Simulation summary

We ran HSE06 on Rh_Sc in thortveitite-type scandium pyrogermanate (1-in-6 replacement) and found that its calculated widest DOS gap near the Fermi level EF is 3.967 eV and its calculated gap between the highest occupied and lowest unoccupied levels is 3.967 eV. We ran HSE06 on Mg2GeSiN4 (space group Pmn21) and found that its calculated band gap is 4.0 eV. We ran DD-RSH-CAM on Pd substituting for Pt in 1T-PtS2 (space group P-3m1) (16.7% Pd) and found that its calculated widest DOS gap near the Fermi level EF is 0.822 eV and its calculated gap between the highest occupied and lowest unoccupied levels is 0.822 eV. Measurements on undoped PtS2 (P-3m1) find a band gap of 0.95 eV. We ran rVV10 on N_O (next to 1 Mg and 3 Sn) in Mg3Sn2ZnO6 (space group Pm) (1-in-24 replacement) and found that its substitution energy is 4.3 eV. When Co8Au (001) (space group I4/mmm) (5.3 Å thick film) is calculated with PBEsol, the mean nearest-neighbour distance is 2.366 Å, the distance between the top and bottom atomic planes of the slab is 3.943 Å and the minimum nearest-neighbour distance is 2.327 Å. We ran HSE06 on KNaGdTaO5 (space group P4/nmm) and found that its calculated widest DOS gap near the Fermi level EF is 4.875 eV, its calculated gap between the highest occupied and lowest unoccupied levels is 4.875 eV and its largest local magnetic moment (spin contribution) is 6.955 μ_B. When Mg2Au3Ag3 (space group Immm) is calculated with PET-OMat-S (machine-learned potential), the E_f is -0.3 eV/atom. We ran HSE12 on Pd5Ag4Zn (110) (space group P4/mmm) (6.0 Å thick film) and found that its density of states within about 0.2 eV of the Fermi energy is 0.269 states/eV per atom. We ran PBEsol on the (111) surface of Ni (space group Fm-3m) (10.0 Å film) and found that its work function is 5.2 eV. When it is measured, the work function is 5.22 eV (fcc, single crystal, (111) face, thermionic emission). We ran PBEsol on Cd3SnS2Te2 (space group Pmm2) and found that its V/N is 24 Å³ per atom. We ran r²SCAN on TaNi2Al3 (space group P4/mmm) and found that its V/N is 13 Å³ per atom. When ZrMoCr2C2 (space group P4mm) is calculated with PET-OMat-S (machine-learned potential), the second-order elastic constant C44 is 91.29 GPa, the νH is 0.271, the longitudinal wave speed cL in a polycrystal is 7.280 km s⁻¹, the S-wave velocity of the polycrystalline material is 4.081 km s⁻¹ and the elastic-constant Debye temperature TD is 592.2 K. We ran PBEsol on the (110) surface of SbAs2Se6 (space group C2/c) (15.8 Å film) and found that its γ_surf is 0.2 J/m². We ran HSE06 on a free-standing 2D crystal of AcFI2 and found that its calculated widest DOS gap near the Fermi level EF is 4.435 eV and its calculated gap between the highest occupied and lowest unoccupied levels is 4.435 eV. We ran HSE03 on WPt5Zn4 (101) (space group P4/mmm) (11.0 Å thick film) and found that its density of states within about 0.2 eV of the Fermi energy is 0.348 states/eV per atom. We ran PBEsol on RbTlAu2I4 (010) (space group I222) (4.3 Å thick film) and found that its γ_surf is 0.1 J/m². When Pd4Ag (001) (space group Immm) (13.8 Å thick film) is calculated with N12, the density of states within about 0.2 eV of the Fermi energy is 1.813 states/eV per atom. When neutral Y_i in Y6NiSb2 (space group P-62m) (cell size N_atoms = 27) is calculated with LDA (remark: doubtful), the net spin magnetization integrated over the cell is 0.000 μ_B. When Mn2IrN (11-20) (space group P-6m2) (4.0 Å thick film) is calculated with r²SCAN (remark: doubtful: the cells may be in different spin or electronic states, so their differences needn't come from the stated change), the γ_surf is 1.9 J/m². We ran HSE06 on MgZnGa4Se6Te2 (space group C2) and found that its density ρ is 4.903 g/cm3, its mean nearest-neighbour distance is 2.470 Å, its a-axis lattice constant is 8.089 Å, its cell length b is 11.17 Å, its c-axis length is 8.231 Å and its conventional unit-cell parameter β is 91.00 deg. We ran HSE06 on Ta2WN3 (11-20) (space group P-6m2) (4.4 Å thick film) and found that its density of states within about 0.2 eV of the Fermi energy is 0.554 states/eV per atom. We ran r²SCAN on neutral v_Y in YSc2AlC (space group P4/mmm) (30-atom simulation cell, with respect to the elemental phases) and found that its E_form is 4.8 eV. When neutral v_N (site 5 of 5) in Ga2Al3N5 (space group R3m) (cell size N_atoms = 40) is calculated with HSE06 (remark: doubtful: the moment doesn't fit the electron count, so bands are partly filled on this k-mesh), the calculated widest DOS gap near the Fermi level EF is 2.653 eV, the calculated gap between the highest occupied and lowest unoccupied levels is 0.000 eV, the net spin magnetization integrated over the cell is 0.750 μ_B and the largest local magnetic moment (spin contribution) is 0.049 μ_B. Experiment gives Al0.6Ga0.4N (alloy, wurtzite, P63mc) a band gap of 4.72 eV (film, 295 K, optical transmission). When Y2ScAu (010) (space group Imm2) (7.6 Å thick film) is calculated with MS-B86bl, the work function is 3.2 eV.